DFT results

Crystal  Space group  System  experimental value  Theory  Remark  Result
zinc telluride (ZnTe)  -  -  bulk modulus 50.9 GPa  OFR2  -  bulk modulus B 49 GPa
delafossite copper indium oxide  -  -  volume 13.60 Å³/atom (diffraction)  revPBE+D3  -  average volume per atom 13.9 A^3/atom
samarium phosphate (SmPO$_4$)  P2$_1$/c  -  static permittivity 11.1 (ceramic, at microwave frequency)  r2SCANh  -  static dielectric constant ε$_0$ 10.7
gadolinium aluminate perovskite  Pnma  -  volume 10.38 Å³/atom (295 K, diffraction)  hybrid DFT (HSE06)  -  average volume per atom 10.3 A^3/atom
vuorelainenite (V$_2$MnO$_4$)  -  -  -  DFT (r2SCAN)  -  effective isotropic shear modulus μ 47.1 GPa; Young's modulus (isotropic average) 130 GPa; orientation-averaged Poisson's ratio 0.378; elastic constant C$_{11}$ 215 GPa; elastic constant C$_{12}$ 158 GPa; elastic constant C$_{13}$ 158 GPa
strontium pyroniobate (Sr$_2$Nb$_2$O$_7$)  Cmc2$_1$  -  band gap 4.1 eV ((110) layered perovskite)  DFT (PBE)  -  calculated energy band gap 2.80 eV
orthorhombic gadolinium scandate  -  -  -  RPBE  -  electronic contribution to the dielectric constant 4.94
lanthanum tetraboride (LaB$_4$)  P4/mbm  -  -  vdW-DF-cx  -  formation energy per atom -0.61 eV atom⁻¹
δ3-molybdenum mononitride  -  -  -  vdW-DF3-opt2  -  elastic constant C$_{33}$ 757 GPa; elastic constant C$_{44}$ 270 GPa; elastic constant C$_{66}$ 180 GPa
Zn$_2$Ca  Imma  -  -  DFT (r2SCAN)  -  effective isotropic shear modulus μ 26.9 GPa; Young's modulus (isotropic average) 68.5 GPa; orientation-averaged Poisson's ratio 0.275; elastic constant C$_{12}$ 14.9 GPa; elastic constant C$_{13}$ 37.4 GPa; elastic constant C$_{33}$ 73.4 GPa
cubic Laves phase Rh$_2$Ho  -  -  -  optB86b-vdW  -  formation energy per atom -0.77 eV atom⁻¹
forsterite (magnesium orthosilicate)  Pnma  -  bulk modulus 129.5 GPa (295 K, Voigt-Reuss-Hill average of measured elastic constants)  r2SCAN0  -  bulk modulus B 139 GPa
skutterudite Ru$_4$LaP$_{12}$  -  -  -  DFT (PBEsol)  -  effective isotropic shear modulus μ 105 GPa; Young's modulus (isotropic average) 264 GPa; orientation-averaged Poisson's ratio 0.255; elastic constant C$_{11}$ 316 GPa; elastic constant C$_{12}$ 111 GPa; elastic constant C$_{13}$ 111 GPa
RbSb  P2$_1$2$_1$2$_1$  -  volume 42.17 Å³/atom (diffraction)  DFT (PBE)  -  average volume per atom 45.0 A^3/atom
CeN  Fm-3m  -  volume 15.73 Å³/atom (diffraction)  revTPSS  -  average volume per atom 15.9 A^3/atom
AgYbGe  P-62m  -  ordered moment 1.62 μB (for Yb, neutron diffraction)  HSEsol  -  spin magnetic moment μ$_S$ on the ytterbium atom 0.00 μ_B
cobalt triantimonide (CoSb$_3$)  Im-3  -  highest zone-centre phonon 275 cm⁻¹ (skutterudite, highest infrared-active F_u mode, far-infrared spectroscopy)  B3LYP  without LO-TO splitting  highest optical phonon frequency at Γ 254 1/cm
Pr2Te4O11  C2/c  -  -  vdW-DF2  -  lattice parameter a 13.133 Å; b lattice parameter 5.410 Å; c-axis lattice parameter 16.893 Å; crystallographic angle β 105.87 degrees
Fe$_{14}$Y$_2$B  P4$_2$/mnm  -  ordered moment 2.25 μB (for Fe, 4.2 K, 4c site, neutron diffraction)  r2SCAN+rVV10  -  spin magnetic moment μ$_S$ on the yttrium atom 0.38 μ_B; spin magnetic moment μ$_S$ on the iron atom 2.95 μ_B; spin magnetic moment μ$_S$ on the boron atom 0.24 μ_B
iron trigallide (FeGa$_3$)  P4$_2$/mnm  -  volume 16.07 Å³/atom (diffraction)  DFT (r2SCAN)  -  average volume per atom 15.5 A^3/atom
spinel zinc chromite  -  -  -  DFT (PBEsol)  the highest of several  ω$_{LO}$(q → 0) 661 1/cm
TbB4  P4/mbm  -  a = 7.119, c = 4.029 Å (295 K, synchrotron powder XRD)  hybrid DFT (HSE06)  -  lattice parameter a 7.092 Å; c-axis lattice parameter 4.018 Å
YCd$_4$O$_{10}$B$_3$  Cm  structure relaxed at the r²SCAN level  -  DD-RSH-CAM with spin-orbit coupling  -  calculated E$_g$ (direct) 5.48 eV
Cr2O3  R-3c  -  shear modulus 123.2 GPa (eskolaite, single crystal, 298 K, isotropic average), Young's modulus 276 GPa (probably elevated), Poisson's ratio 0.266 (isotropic average of measured elastic constants), C11 374 GPa (single crystal), C12 148 GPa (eskolaite, 298 K), C13 175 GPa (single crystal)  r2SCANh  -  effective isotropic shear modulus μ 126 GPa; Young's modulus (isotropic average) 322 GPa; orientation-averaged Poisson's ratio 0.279; elastic constant C$_{11}$ 387 GPa; elastic constant C$_{12}$ 159 GPa; elastic constant C$_{13}$ 180 GPa